DFT results

When nickel thiophosphate (C2/m, No. 12) is calculated with rev-vdW-DF2, the average volume per atom is 18.1 Å³ per atom. Measurements on TaIr3 (Pm-3m) find a volume of 14.70 Å³/atom (diffraction). When L12 TaIr3 (Pm-3m) is calculated with DFT-PBE, the average volume per atom is 15.1 Å³ per atom. We ran rigid-ion Morse (force field) on Li8ZrO6 (R-3) and found that its average volume per atom is 9.1 Å³ per atom. We ran GFN1-xTB (tight binding) on AlIn<sub>5</sub>P<sub>6</sub> (P-4m2, No. 115) and found that its average volume per atom is 25.6 Å³ per atom. Measurements on SnSe2 (P-3m1) find a volume of 25.64 Å³/atom (diffraction). When tin(IV) selenide (P6<sub>3</sub>/mmc, No. 194) is calculated with revPBE+D3(BJ), the average volume per atom is 23.9 Å³ per atom. In the lab, IrCr3 (Pm-3n) shows a volume of 12.85 Å³/atom (diffraction). We ran PET-OMAD-S (machine-learned potential) on IrCr<sub>3</sub> (Pm-3n, No. 223) and found that its average volume per atom is 12.1 Å³ per atom. When In<sub>2</sub>Cu<sub>2</sub>AgNi<sub>3</sub> (Pmm2, No. 25) is calculated with PET-OMat-S (machine-learned potential), the average volume per atom is 14.3 Å³ per atom. When Ga<sub>7</sub>N<sub>4</sub>P<sub>3</sub> (R3m, No. 160) (+3% uniaxial deformation along [0001]) is calculated with DFT-PBEsol, the average volume per atom is 15.1 Å³ per atom. We ran PW91 on SnSi<sub>2</sub> (P6/mmm, No. 191) and found that its average volume per atom is 20.6 Å³ per atom. When AgAu2Sn (R3m) is calculated with SevenNet-l3i5 (machine-learned potential), the average volume per atom is 19.9 Å³ per atom. When ordered SnS<sub>0.5</sub>Se<sub>0.5</sub> (R-3m, No. 166) is calculated with DFT-PBEsol, the average volume per atom is 24.9 Å³ per atom. When Ta2NbP3 (P-6m2) is calculated with PET-OMAD-S (machine-learned potential), the average volume per atom is 15.5 Å³ per atom. When Zn<sub>2</sub>HgCdTe<sub>4</sub> (I-4, No. 82) is calculated with PET-OMat-S (machine-learned potential), the average volume per atom is 32.9 Å³ per atom. We ran PBE+D3(BJ) on SnPbSb<sub>2</sub> (R3m, No. 160) (external pressure of 2 GPa) and found that its average volume per atom is 37.3 Å³ per atom. When ZrHfCaBaO<sub>6</sub> (I-4, No. 82) (biaxial ε<sub>∥</sub> = -0.5%, (100) plane) is calculated with MACE-MPA-0 (machine-learned potential), the average volume per atom is 14.1 Å³ per atom. When CdCuW2O8 (P2) is calculated with SevenNet-0 (machine-learned potential), the average volume per atom is 12.6 Å³ per atom.